Computed values

Task: estimate the revPBE result for inverse Heusler Fe2CoSi in F-43m.
Answer: heat of formation -0.34 eV atom⁻¹

Task: estimate the optB88-vdW result for chalcopyrite CdGeAs2 in I-42d.
Answer: unit-cell parameter a 6.038 Å and unit cell dimension c 11.433 Å
In experiments on it, a = 5.943, c = 11.217 Å (tetragonal).

Q: What does r2SCAN give for BiTaO4 in Pnna?
A: The heat of formation is -2.42 eV atom⁻¹.

Q: What does AM05 give for FeO in Fm-3m?
A: The Fe spin moment is 3.24 μ_B.
Measurements on it find an ordered moment of 4.03 μB (for Fe, for the composition Fe₀.₉₉O, at 8 K, by neutron diffraction, on a powder).

Task: estimate the vdW-DF2 result for Co3O4 in Fd-3m.
Answer: Co spin moment 2.21 μ_B
Measurements on it find an ordered moment of 3.02 μB (normal spinel, for Co).

Q: What does r²SCAN0 give for beta-Ti3Au in Pm-3n?
A: The Ti spin moment is 0.51 μ_B.

Task: estimate the LDA result for berthierite (FeSb2S4) in Pnma.
Answer: net magnetization 0.00 μB/atom

Q: What does revPBE+D3 give for perovskite DyFeO3?
A: The static dielectric constant is 45.9.
In the lab, DyFeO3 (Pnma) shows a static permittivity of 24.2 (along b, 2 K, LCR meter at 27 kHz).

Task: estimate the r2SCAN result for antifluorite Li2Se.
Answer: computed lowest direct bandgap 4.10 eV

Task: estimate the B3LYP result for Fe4O5 in Cmcm (remark: perhaps far from converged in the k-mesh).
Answer: rigidity modulus μ of the isotropic aggregate 72.0 GPa, Young's modulus (isotropic average) 190 GPa, isotropic Poisson ratio ν 0.320, elastic constant C11 340 GPa, elastic constant C12 109 GPa and elastic constant C13 112 GPa

Task: estimate the optB86b-vdW result for Mn2SiO4 in Pnma.
Answer: computed lowest direct bandgap 1.40 eV

Task: estimate the HSE06 result for FeGe(OH)6 in P1.
Answer: rigidity modulus μ of the isotropic aggregate 50.7 GPa, Young's modulus (isotropic average) 125 GPa and isotropic Poisson ratio ν 0.234